Co2IrPd2Si5 (P4mm, tetragonal), 9 GPa
functional: DFT (PBE)
D(E) averaged from about 0.2 eV below to about 0.2 eV above E_F: 0.550 states/eV per atom

IrCo5 (C2/m, monoclinic), uniaxial [100] strain of +1.5%
functional: LDA (VWN)
D(E) averaged from about 0.2 eV below to about 0.2 eV above E_F: 1.463 states/eV per atom
DOS spin polarization near E_F: -27.28 %
largest local magnetic moment (spin contribution): 1.732 μB

PbSi2 (P3m1)
functional: DFT-LDA
D(E) averaged from about 0.2 eV below to about 0.2 eV above E_F: 0.109 states/eV per atom

TiCrMoN3 (P3m1, trigonal), 6 GPa
functional: DFT (PBEsol)
D(E) averaged from about 0.2 eV below to about 0.2 eV above E_F: 0.459 states/eV per atom
DOS spin polarization near E_F: -12.82 %
largest local magnetic moment (spin contribution): 2.079 μB

InGaPSb (P3m1), +1% biaxial strain in the (0001) plane
functional: r2SCAN+D3(BJ)
D(E) averaged from about 0.2 eV below to about 0.2 eV above E_F: 0.127 states/eV per atom

CrB (Cmcm, orthorhombic), +1.6% (001) biaxial strain
functional: revPBE
D(E) averaged from about 0.2 eV below to about 0.2 eV above E_F: 0.698 states/eV per atom
average Fermi velocity: 3.290 10⁵ m/s

ZrMoSe3Te (P3m1), -2.4% biaxial strain in the (0001) plane
functional: r2SCAN+rVV10
D(E) averaged from about 0.2 eV below to about 0.2 eV above E_F: 0.448 states/eV per atom
energy relative to the unstrained structure: 10.96 meV per atom
mean in-plane normal stress in the tension-positive convention: -2.871 GPa

Ni2Cu5 (R-3m, rhombohedral), +2.4% (0001) biaxial strain
functional: r2SCAN meta-GGA
D(E) averaged from about 0.2 eV below to about 0.2 eV above E_F: 0.528 states/eV per atom

CoPdSi2 (P21, monoclinic), uniaxial [010] strain of +3%
functional: DFT (PBE)
D(E) averaged from about 0.2 eV below to about 0.2 eV above E_F: 0.423 states/eV per atom

Cu3Au-type PdCu3, -1% (111) biaxial strain
functional: DFT (PBEsol)
D(E) averaged from about 0.2 eV below to about 0.2 eV above E_F: 0.377 states/eV per atom
average Fermi velocity: 6.313 10⁵ m/s
energy relative to the unstrained structure: 2.623 meV per atom
mean in-plane normal stress in the tension-positive convention: -3.352 GPa

PtSn4 (Ccce, orthorhombic), uniaxial [001] strain of -1.5%
functional: DFT (PBEsol)
D(E) averaged from about 0.2 eV below to about 0.2 eV above E_F: 0.341 states/eV per atom

Ti3W3Ir2 (Pmm2, orthorhombic), -1.2% (001) biaxial strain
functional: DFT (PBEsol)
D(E) averaged from about 0.2 eV below to about 0.2 eV above E_F: 0.606 states/eV per atom
energy relative to the unstrained structure: 8.288 meV per atom
mean in-plane normal stress in the tension-positive convention: -7.202 GPa

L12 Ni3Fe (Pm-3m)
functional: rev-vdW-DF2
D(E) averaged from about 0.2 eV below to about 0.2 eV above E_F: 0.795 states/eV per atom
DOS spin polarization near E_F: -61.16 %
largest local magnetic moment (spin contribution): 2.828 μB
measured: ordered moment 2.97 μB (for Fe, neutron diffraction)

1T-NbSe2 (P-3m1, trigonal)
functional: rVV10
D(E) averaged from about 0.2 eV below to about 0.2 eV above E_F: 0.643 states/eV per atom
average Fermi velocity: 4.313 10⁵ m/s

PtNiGe2 (Pmn21, orthorhombic)
functional: DFT (PBEsol)
D(E) averaged from about 0.2 eV below to about 0.2 eV above E_F: 0.315 states/eV per atom

ZrTi3Si2Ge2 (Pm), -0.8% biaxial strain in the (010) plane
functional: DFT (PBE)
D(E) averaged from about 0.2 eV below to about 0.2 eV above E_F: 0.435 states/eV per atom
energy relative to the unstrained structure: 1.707 meV per atom
mean in-plane normal stress in the tension-positive convention: -2.062 GPa

BN (P-6m2, hexagonal)
functional: DFT-LDA
D(E) averaged from about 0.2 eV below to about 0.2 eV above E_F: 0.208 states/eV per atom
average Fermi velocity: 8.823 10⁵ m/s
E − E_WZ: 2516 meV per atom

TaNb3C2N2 (Pmm2), -0.75% biaxial strain in the (100) plane
functional: DFT (PBEsol)
remark: doubtful: the k-mesh, or the interpolation on it, may be too coarse
D(E) averaged from about 0.2 eV below to about 0.2 eV above E_F: 0.451 states/eV per atom

Eu6CdIn (P-6m2, hexagonal)
functional: DFT (PBEsol)
remark: doubtful
D(E) averaged from about 0.2 eV below to about 0.2 eV above E_F: 1.656 states/eV per atom
DOS spin polarization near E_F: 19.45 %

T′-La2PdO4 (I4/mmm, tetragonal)
functional: DFT (PBEsol)
remark: doubtful
D(E) averaged from about 0.2 eV below to about 0.2 eV above E_F: 0.342 states/eV per atom

TlInSSe (P4/mmm, tetragonal)
functional: r2SCAN meta-GGA
D(E) averaged from about 0.2 eV below to about 0.2 eV above E_F: 0.472 states/eV per atom
average Fermi velocity: 7.487 10⁵ m/s

Fe2O3 (R-3c, rhombohedral), +1.5% (10-10) biaxial strain
functional: DFT (PBE)
D(E) averaged from about 0.2 eV below to about 0.2 eV above E_F: 0.687 states/eV per atom
DOS spin polarization near E_F: -97.76 %
largest local magnetic moment (spin contribution): 0.867 μB
measured: unstrained Fe2O3 (α, R-3c): ordered moment 4.9 μB (for Fe, 4.2 K)

T′-La2CuO4 (I4/mmm)
functional: r2SCAN meta-GGA
remark: doubtful
D(E) averaged from about 0.2 eV below to about 0.2 eV above E_F: 0.105 states/eV per atom

TiSSe, sheet
functional: DFT (PBEsol)
D(E) averaged from about 0.2 eV below to about 0.2 eV above E_F: 0.266 states/eV per atom

ordered BaZrSe1.5Te1.5 (Amm2, orthorhombic)
functional: DFT-LDA
D(E) averaged from about 0.2 eV below to about 0.2 eV above E_F: 0.238 states/eV per atom

PtBi2 (P31m, trigonal)
functional: WC
D(E) averaged from about 0.2 eV below to about 0.2 eV above E_F: 0.398 states/eV per atom

CoSe (P63/mmc, hexagonal), 2 GPa
functional: LAK
D(E) averaged from about 0.2 eV below to about 0.2 eV above E_F: 0.595 states/eV per atom
average Fermi velocity: 3.410 10⁵ m/s

CrVP2 (Imm2)
functional: DFT (PBE)
D(E) averaged from about 0.2 eV below to about 0.2 eV above E_F: 0.623 states/eV per atom
average Fermi velocity: 2.804 10⁵ m/s

NbWSe4, freestanding sheet, cell parameters taken from NbWS4
functional: DFT (PBE)
D(E) averaged from about 0.2 eV below to about 0.2 eV above E_F: 0.645 states/eV per atom

CuCo (R-3m, rhombohedral), cell parameters taken from RhCo
functional: vdW-DF-cx
D(E) averaged from about 0.2 eV below to about 0.2 eV above E_F: 1.116 states/eV per atom
average Fermi velocity: 3.114 10⁵ m/s
DOS spin polarization near E_F: -69.59 %
largest local magnetic moment (spin contribution): 1.639 μB

ordered Sn0.875Ge0.125 (P-43m, cubic), +1.5% (110) biaxial strain
functional: DFT-LDA
D(E) averaged from about 0.2 eV below to about 0.2 eV above E_F: 0.087 states/eV per atom
energy relative to the unstrained structure: 3.907 meV per atom
mean in-plane normal stress in the tension-positive convention: 1.304 GPa

Sr2SbVO6 (Pm, monoclinic), uniaxial [100] strain of +2%
functional: DFT (PBE)
D(E) averaged from about 0.2 eV below to about 0.2 eV above E_F: 0.171 states/eV per atom
DOS spin polarization near E_F: 70.82 %
largest local magnetic moment (spin contribution): 0.623 μB
energy relative to the unstrained structure: 1.574 meV per atom
uniaxial tensile stress (negative in compression): 1.638 GPa